DFT results

At the PBEsol level, PbFCl-type lanthanum fluorosulfide (+1% (001) biaxial strain) shows a lattice constant a of 4.045 Å, a lattice constant c of 6.831 Å, a density of 5.645 g/cm³, a mean distance to the nearest neighbour of 2.668 Å, a shortest distance from La to its first shell of neighbours of 2.562 Å and a longest distance from La to its first shell of neighbours of 2.562 Å. As measured, unstrained LaSF (PbClF type, P4/nmm) has a = 4.02, c = 6.99 Å. As measured, unstrained LaSF (tetragonal PbFCl type, P4/nmm) has a density of 5.54 g/cm³ (X-ray density). At the HSE06 level, HgTe [P6422] shows a calculated band gap of 0.00 eV. Experiment gives HgTe (F-43m) a band gap of 0 eV (a semimetal, at an unstated temperature). According to r²SCAN, Ti5Ru3 [P4/mmm, no. 123] (under biaxial strain of +2.4% in the (100) plane, other dimensions fixed) has a mean distance to the nearest neighbour of 2.679 Å, a shortest distance from Ru to its first shell of neighbours of 2.674 Å and a longest distance from Ru to its first shell of neighbours of 2.697 Å. At the r²SCAN level, SrCd2Pt [Cmcm] shows a formation energy of -0.61 eV/atom. At the LDA level, C8H28F6N2O4V2 [P-1, no. 2] (under an applied pressure of 0.5 GPa) shows a largest spin moment on one atom of 0.960 μB. According to rev-vdW-DF2, Ta2WPtSe8 [P-6m2, no. 187] has a volume of 21.4 Å³/atom. At the PBEsol level, Mg2Ti2Ir2InAl [P-4m2, no. 115] (+0.5% (001) biaxial strain) (remark: doubtful) shows an electron effective mass of 0.99 m_e. According to DD-RSH-CAM, Mg4SSe3 [Pmn2_1, no. 31] has a calculated smallest direct gap of 4.515 eV. At the vdW-DF-cx level, Ti6IrBi [Pm-3, no. 200] shows a formation energy of -0.38 eV/atom. According to rVV10, PbGeBr4 [C2/m, no. 12] has a calculated smallest direct gap of 2.023 eV. According to N12, Ta9Ir [C2/m, no. 12] (under uniaxial strain of +2% in the [010] direction, other dimensions fixed) has a density of states within about 0.2 eV of the Fermi level of 0.925 states/eV per atom. According to PBEsol, CaPt4In2Sn [R-3m, no. 166] has a formation energy of -0.53 eV/atom. At the r2SCAN+D3(BJ) level, C2I4O2Pt2 [C2/c, no. 15] (+0.8% (010) biaxial strain) shows a calculated band gap of 1.83 eV. According to r²SCAN, AgCuIn2S4 [Ama2] has a formation energy of -0.57 eV/atom. At the PBEsol level, FePt2Ni [P4/mmm, no. 123] shows a density of states within about 0.2 eV of the Fermi level of 0.890 states/eV per atom, a mean Fermi velocity of 3.246 10⁵ m/s, a spin polarisation near the Fermi level of -54.50 % and a largest spin moment on one atom of 3.167 μB. According to r2SCAN+D3(BJ), C3H9ClSi [P2_1/m, no. 11] (under an applied pressure of 4 GPa) has a hole mass (harmonic mean over directions) of 1.427 m_e. At the r2SCAN+rVV10 level, Sr2CdZnO2S2 [P3m1, no. 156] shows a density of 4.639 g/cm³, a mean distance to the nearest neighbour of 2.221 Å, a lattice constant a of 3.954 Å, a lattice constant c of 11.87 Å and a mean distance from the Sr site to its 3 nearest neighbours of 2.408 Å. According to r²SCAN, Tl2PuCl6 [P-3m1, no. 164] (remark: doubtful) has an electron effective mass of 8.63 m_e. At the revTPSS level, BiSb3S3Te3 [Imm2] (at 6 GPa) shows a calculated band gap of 0.00 eV. According to r²SCAN, aluminium phosphate [P6_422, no. 181] (-1% (0001) biaxial strain) has a lattice constant a of 5.064 Å, a lattice constant c of 11.40 Å, a density of 2.400 g/cm³, a mean distance to the nearest neighbour of 1.553 Å, a shortest distance from Al to its first shell of neighbours of 1.726 Å and a longest distance from Al to its first shell of neighbours of 1.726 Å. Measurements on unstrained AlPO4 (berlinite, P3121) find a density of 2.64 g/cm³. Measurements on unstrained AlPO4 (high-quartz, P6422) find a = 5.029, c = 11.05 Å (high-temperature form). At the HSE06 level, Pb2TaO4 [I4/mmm, no. 139] shows a calculated band gap of 0.00 eV. At the PET-OMat-S (machine-learned potential) level, HfIr2VO8 [C222, no. 21] (remark: without LO-TO splitting) shows a highest zone-center phonon of 767 cm-1. According to HSE06, Cd7Al [Fm-3m] has a bulk modulus of 52 GPa. According to SevenNet-0+D3(BJ) (machine-learned potential), Cs2PdF3Br [Amm2, no. 38] (-0.75% (001) biaxial strain) has an energy relative to the unstrained cell of 0.311 meV/atom and a mean in-plane stress, positive in tension of -0.254 GPa.